First-principles data

PBE0 predicts that δ-MoN (P6_3mc, No. 186) has a Mo spin moment of 0.00 μB. B3LYP predicts that CoTiO3 (R-3) (remark: the highest of several in any direction) has a longitudinal-optical (LO) phonon frequency at the Brillouin zone center of 756 1/cm. DFT-PBEsol predicts that Ni4B3 (Pnma, No. 62) has a lattice parameter a of 11.802 Å, a unit-cell edge length b of 2.981 Å and a c-axis length of 6.489 Å. When it is measured, a = 11.954, b = 2.982, c = 6.568 Å (diffraction, on the paper's own axes). vdW-DF-cx predicts that Hg3Se2Br2 (C2/m, No. 12) has a lattice parameter a of 17.409 Å, a unit-cell edge length b of 9.247 Å, a c-axis length of 9.978 Å and a ∠(a, c) of 90.64 degrees. In experiments on it, a = 17.529, b = 9.408, c = 9.775 Å (on the paper's own axes). r2SCAN0 gives zircon-type YPO4 (r2SCAN-optimized structure) a theoretical energy band gap of 9.03 eV. When it is measured, the band gap is 8.1 eV. r2SCAN0 predicts that calcite-type FeBO3 has a mean atomic volume of 8.8 Å³/atom. Measurements on FeBO3 (R-3c) find a volume of 8.95 Å³/atom (diffraction). DFT (r2SCAN) predicts that KVO3 (Pbcm) has a static dielectric constant κ of 12.4. When it is measured, the static permittivity is 9.5 (single crystal, along Z). r2SCAN+D4 predicts that zinc-blende CuBr has a lattice parameter a of 5.627 Å. When it is measured, a = 5.68 Å (cubic). hybrid DFT (HSE06) gives RbSc(SeO3)2 (P6_3mc, No. 186) a mean atomic volume of 17.3 Å³/atom. Experiment gives it a volume of 16.57 Å³/atom (298 K, diffraction). r2SCAN+rVV10 gives Nd2Zr2O7 (Fd-3m, No. 227) a mean atomic volume of 13.8 Å³/atom. Measurements on it find a volume of 13.86 Å³/atom (diffraction). HSEsol gives hexagonal YSi2 a formation energy from the elements of -0.58 eV/atom. RPBE predicts that antifluorite Mg2Sn has a theoretical energy band gap of 0.00 eV. When it is measured, the band gap is 0.36 eV (antifluorite, 0 K).